{"compound": "SnO", "space_group": "Pbcm", "measured": "SnO (tetragonal, P4/nmm): density = 6.446 g/cm³", "method": "rev-vdW-DF2", "lattice constant a [Å]": 5.872, "lattice constant b [Å]": 5.516, "lattice constant c [Å]": 4.484, "density [g/cm³]": 6.161, "mean distance to the nearest neighbour [Å]": 2.157, "mean spacing of the layers [Å]": 5.872}
{"compound": "Sn2S3Se", "space_group": "Pmc21", "method": "PET-MAD-S 1.6+D3(BJ) (machine-learned potential)", "formation energy [eV per atom]": -0.56}
{"compound": "CaFCl (11-20) surface", "space_group": "P63/mmc", "system": "7.8 Å slab", "method": "DFT (r2SCAN)", "ionization energy [eV]": 7.42}
{"compound": "orthorhombic PbO", "measured": "formation enthalpy = -217.3 kJ/mol (massicot (yellow), 298.15 K)", "method": "r2SCAN+rVV10", "formation energy [eV per atom]": -1.27}
{"compound": "AuIn2", "space_group": "Fm-3m", "measured": "formation enthalpy = -0.26 eV/atom (298.15 K)", "method": "DFT-LDA", "remark": "doubtful: it includes the strain energy of another functional's geometry", "formation energy [eV per atom]": -0.25}
{"compound": "1T-TiSe2", "space_group": "P-3m1", "system": "2D form, layer count 1", "method": "PBE+D3(BJ)", "cleavage energy [J/m²]": 0.57}
{"compound": "BiVC2", "space_group": "P3m1", "system": "2D form, layer count 1", "method": "DFT-LDA", "density of states within about 0.2 eV of the Fermi level [states/eV per atom]": 0.506}
{"compound": "BaCl2", "space_group": "Pnma", "measured": "refractive index = 1.736 (α)", "method": "DFT-LDA", "mean electronic relative permittivity": 3.525, "long-wavelength refractive index (mean over directions)": 1.877}
{"compound": "K2TaNbO6", "space_group": "P4/mmm", "system": "neutral O interstitial, 30-atom cell", "method": "DFT (r2SCAN)", "net spin moment of the cell [μB]": 2, "largest spin moment on one atom [μB]": 1.345}
{"compound": "In2CTe", "space_group": "R3m", "system": "(11-20) surface, 8.0 Å film", "method": "DFT (PBE)", "mean distance to the nearest neighbour [Å]": 2.346, "distance between the film's outermost nuclei [Å]": 6.981, "shortest distance between two atoms [Å]": 2.137}
{"compound": "TaNbO5", "space_group": "Cm", "system": "neutral O vacancy (site 2 of 4), 28-atom cell", "method": "HSE06@PBE", "remark": "doubtful", "calculated gap between filled and empty levels [eV]": 1.788}
{"compound": "HfTiB4", "space_group": "Immm", "method": "DFT (PBE)", "formation energy [eV per atom]": -1.01}
{"compound": "In2Al2As3Sb", "space_group": "Pmm2", "method": "DFT (PBEsol)", "density [g/cm³]": 4.884, "mean distance to the nearest neighbour [Å]": 2.542, "lattice constant a [Å]": 4.243, "lattice constant b [Å]": 8.458, "lattice constant c [Å]": 5.970, "mean distance from Al to its 4 nearest neighbours [Å]": 2.529}
{"compound": "SiO2", "space_group": "P1", "method": "DFT (PBE)", "lattice constant a [Å]": 4.979, "lattice constant b [Å]": 7.168, "lattice constant c [Å]": 7.172}
{"compound": "B1 LiCl (110) surface", "system": "7.2 Å slab", "method": "DFT (PBE)", "surface energy [J/m²]": 0.27}
{"compound": "ordered In0.5Al0.5N (110) surface", "space_group": "I-42d", "system": "8.3 Å slab", "method": "DFT (PBEsol)", "surface energy [J/m²]": 1.93}
{"compound": "HfZrNbN3", "space_group": "C2", "method": "DFT (PBE)", "lattice constant a [Å]": 5.514, "lattice constant b [Å]": 9.643, "lattice constant c [Å]": 3.191}
{"compound": "NaLiTaNbS6", "space_group": "R3", "method": "DFT (PBEsol)", "volume [Å³ per atom]": 20.0}
{"compound": "V2AlC MAX phase", "space_group": "P63/mmc", "system": "B substituting for C, 1 in 8", "method": "DFT (PBEsol)", "density of states within about 0.4 eV of the Fermi level [states/eV per atom]": 0.533}
{"compound": "Zr2Al (101) surface", "space_group": "I4/mcm", "system": "8.5 Å slab", "method": "PET-MAD-S 1.6 (machine-learned potential)", "surface energy [J/m²]": 1.76}
{"compound": "Ca2ZnWO6", "space_group": "P21/c", "method": "RPBE", "remark": "doubtful: it includes the strain energy of another functional's geometry", "formation energy [eV per atom]": -2.22}
{"compound": "scheelite-type RbTcO4", "space_group": "I41/a", "system": "(001) surface, 6.5 Å film", "method": "DFT (PBEsol)", "mean distance to the nearest neighbour [Å]": 1.909, "distance between the film's outermost nuclei [Å]": 5.091, "shortest distance between two atoms [Å]": 1.705}
{"compound": "Mo3CrN4", "space_group": "P-6m2", "method": "DFT-LDA", "remark": "doubtful: it includes the strain energy of another functional's geometry", "formation energy [eV per atom]": -0.84}
{"compound": "AgCuAl3 (11-20) surface", "space_group": "P3m1", "system": "6.3 Å slab", "method": "DFT (PBEsol)", "work function [eV]": 4.52}
{"compound": "LiAl", "system": "(110)-oriented film, t ≈ 11 Å, outermost Li atoms replaced with Zn", "method": "DFT (PBE)", "work function [eV]": 4.22}
{"compound": "Mo4Cr4CN7", "space_group": "P3m1", "method": "DFT (PBE)", "remark": "doubtful", "formation energy [eV per atom]": -0.38}
{"compound": "monoclinic GaTe", "space_group": "C2/m", "system": "2D form, layer count 1", "measured": "GaTe (C2/m): band gap = 1.67 eV (nanostructure, 4 layers, room-temperature photoluminescence peak)", "method": "HSE06@PBE", "remark": "doubtful: the k-mesh, or the interpolation on it, may be too coarse", "calculated band gap [eV]": 1.77}
{"compound": "TaAsP (010) surface", "space_group": "C2/m", "system": "10.0 Å slab", "method": "DFT (PBEsol)", "work function [eV]": 4.64}
{"compound": "Mn (111) surface", "space_group": "Fm-3m", "system": "14.2 Å slab", "method": "MACE-MPA-0 (machine-learned potential)", "surface energy [J/m²]": 2.20}
{"compound": "In3NP2", "space_group": "P3m1", "system": "Si substituting for N, 1 in 4", "method": "PET-MAD-S 1.6 (machine-learned potential)", "substitution energy [eV]": 0.25}
{"compound": "NbWO4", "space_group": "Cm", "system": "2D form, thickness of 2 layers", "method": "PBE+D3(BJ)", "mean distance to the nearest neighbour [Å]": 2.035, "height between the outermost atoms [Å]": 7.354, "mean spacing of the layers [Å]": 4.956}
{"compound": "Au4In4Sn3Sb", "space_group": "Pm", "method": "DFT (PBEsol)", "formation energy [eV per atom]": -0.18}